## Co6Hf2ZrSi6 [Fmmm]
HSE06 results
N(E) within ~0.4 eV of E_F: 0.288 states/eV per atom

## chalcopyrite AlCuSe₂
HSE06 results
calculated largest energy gap near the Fermi level: 2.298 eV
calculated electronic gap between occupied and empty levels: 2.298 eV
experiment: band gap 2.67 eV (295 K)

## Sc2SbAsSTe5, sheet
r²SCAN results
ΔE_mix vs. isostructural 2D Sc₂Sb₂STe₅ and 2D Sc₂As₂STe₅: 6.715 meV per atom

## Zn₄CuPd₃Sr₂ [P4̄m2]
BEEF-vdW results
N(E) within ~0.4 eV of E_F: 0.381 states/eV per atom

## (110)-oriented PdRhScMg surface [F4̄3m], 6.7 Å slab
BLYP results
E_vac − E_F: 3.3 eV

## Bi₂Y₆Sb₃Te [C2/m], neutral interstitial Sb (Sbᵢ), 36-atom simulation cell, with respect to the elemental phases
HSE06 results
remark: doubtful: it includes the strain energy of another functional's geometry
E_f: 3.4 eV

## (112̄0)-oriented ordered Hf₂In₀.₅Ga₀.₅N surface [P6̄m2], 6.4 Å slab
HSE06 results
calculated energy band gap: 0.0 eV

## W₃NbS₆Se₂ [P3m1], Cl atom occupying a Se lattice site (Cl_Se) (site 2 of 2), 1 of 8 replaced
LDA results
N(E) within ~0.4 eV of E_F: 0.297 states/eV per atom

## FeZn₁₁Mg₄Se₈Te₈ [P3m1]
r²SCAN+rVV10 results
maximum spin magnetic moment on a single atom: 3.384 Bohr magnetons

## Mg3Gd [Fm-3m], (110) surface, 7.7 Å film
r²SCAN results
remark: not the ground state
magnetization M: 2.1 μ_B/atom

## Cu₄RuY₅ [P4/mmm]
HSE06 results
remark: doubtful: it includes the strain energy of another functional's geometry
ΔE_f: -0.3 eV per atom

## AlB₂P₂As [Cmc2₁]
PBEsol results
remark: doubtful: it relaxed to a cell whose proportions differ from the given one's by over 8%
calculated electronic gap between occupied and empty levels: 0.065 eV

## AlZrSr₂O₆ [Fm3̄m], Mo atom occupying a Zr lattice site (Mo_Zr), 1 of 4 replaced
HSE12s results
remark: doubtful
N(E) within ~0.4 eV of E_F: 0.223 states/eV per atom

## SbGaSe₂Te [Pm], 2D sheet, number of layers: 1
HSE06+D3 results
calculated lowest direct bandgap: 1.492 eV

## Ba2In2O5 [P4/mmm], Ge substituting for In, 12.5% Ge
r²SCAN results
unit-cell edge length a: 4.198 Å
lattice parameter c: 8.266 Å
⟨d_NN⟩ (dopant site, 5-fold coordination): 1.887 Å
atomic volume change ΔΩ/Ω_0: -1.660 %

## Zn₂PdTa [P4/mmm]
MS-PBEl results
remark: doubtful: it includes the strain energy of another functional's geometry
ΔE_f: -0.2 eV per atom

## (112̄0)-oriented ordered Sn₀.₂Ge₀.₈S₀.₆Te₀.₄ surface [R3m], 4.0 Å slab
PBEsol results
E_vac − E_CBM: 3.9 eV

## AlRuTa₈C₆ [P6̄m2], Sc atom occupying a Ta lattice site (Sc_Ta) (site 2 of 4), doped with 12.5% scandium
revTPSS results
N(E) within ~0.4 eV of E_F: 0.372 states/eV per atom

## ordered Nb₃In₀.₅Ga₀.₅ [Pm3̄]
PBEsol results
cell volume per atom: 17 Å³ per atom

## ordered Co₂HfSi₁.₅Ge₀.₅ [Amm2]
HISS+SOC results
remark: doubtful: it includes the strain energy of another functional's geometry
mixing energy relative to Co₂HfSi₂ and Co₂HfGe₂ in the I4/mmm structure: 0.891 meV per atom

## Mg₂B [C2/m], C atom occupying a B lattice site (C_B), 1 of 18 replaced
HSE06 results
N(E) within ~0.4 eV of E_F: 0.254 states/eV per atom

## Cu₄Ag₅ [P31m], Cd atom occupying an Ag lattice site (Cd_Ag) (next to 8 Ag and 4 Cu), doped with 20% cadmium
r²SCAN results
unit-cell edge length a: 4.841 Å
lattice parameter c: 6.718 Å
⟨d_NN⟩ (dopant site, 12-fold coordination): 2.814 Å
atomic volume change ΔΩ/Ω_0: 1.846 %

## Cu2STe [I-42d]
PBEsol+DMFT results
calculated energy band gap: 0.0 eV

## AlCu₈, (100) thin film, film thickness ~8 Å, {110}-oriented with respect to the parent cubic axes, Ag in place of the outermost Cu
PBEsol results
mean nearest-neighbour distance: 2.515 Å
distance between the outermost atomic planes: 6.818 Å
d_NN between a substituted site and the rest of the film: 2.627 Å